Calculated properties

URhAl (space group P-62m), +1.5% uniaxial strain along [0001]
functional: PET-OMat-S (machine-learned potential)
V/N: 18.7 Å^3/atom
experiment: unstrained URhAl (P-62m): volume 18.79 Å³/atom (diffraction)

BaHgSn (space group P63/mmc, No. 194)
functional: hybrid DFT (HSE06)
remark: doubtful
near-Fermi-level density of states (DOS, window half-width ≈ 0.2 eV): 0.038 states/eV per atom

Pu2Co (space group P-62m, No. 189), (0001) plane strained biaxially by +3.6%
functional: DFT (LDA)
net magnetization: 3.41 Bohr magnetons per atom

Mg3Nb6O11 (space group P-3m1, No. 164), (10-10) plane strained biaxially by -0.75%
functional: evGW@r²SCAN
computed min. direct gap: 1.914 eV

Ga2Al4P5As (space group P3m1, No. 156), -4.5% (0001) biaxial strain, out-of-plane dimension fixed
functional: hybrid DFT (HSE06)
threshold energy for strong absorption (10 per micrometer): 4.155 eV
optical reflectance for 589 nm light: 23.72 %
real part of the complex refractive index at 589 nm: 2.899
k at 589 nm: 0.000
real part of the complex refractive index at 193 nm: 2.529
k at 193 nm: 3.171

Ga4AlBN6 (space group R3, No. 146)
functional: r²SCAN+rVV10
directionally averaged hole effective mass (harmonic mean): 0.687 m₀

Sn3Pb3C4Ge2 (space group Pmm2, No. 25), under uniaxial strain of -2% in the [100] direction
functional: DFT (r2SCAN)
largest Ge–ligand distance in the first coordination shell: 2.696 Å
average lateral strain: 0.465 %

BaVI4 (space group P2/m), spins parallel
functional: DFT (LDA)
V/N: 35.7 Å^3/atom

Sc2S2Se (space group R3m, No. 160)
functional: rev-vdW-DF2
V/N: 21.8 Å^3/atom

PbGe14Si (space group P3m1, No. 156), P = 2 GPa
functional: hybrid DFT (HSE06)
computed band gap Eg: 0.00 eV

MnTiVSe4 (space group Cm), spins up-down-up-down
functional: DFT-PBEsol
⟨dNN⟩: 2.492 Å

Cu2CdGeS3Te (space group Cm, No. 8)
functional: MACE-MPA-0 (machine-learned potential)
Hill shear modulus: 19.53 GPa
polycrystalline Young's modulus (Hill): 52.44 GPa
polycrystalline Poisson's ratio ν (Hill average): 0.342
polycrystalline P-wave velocity: 4.057 km s⁻¹
shear sound speed (polycrystalline): 1.987 km s⁻¹
Debye temperature derived from elastic moduli: 235.4 K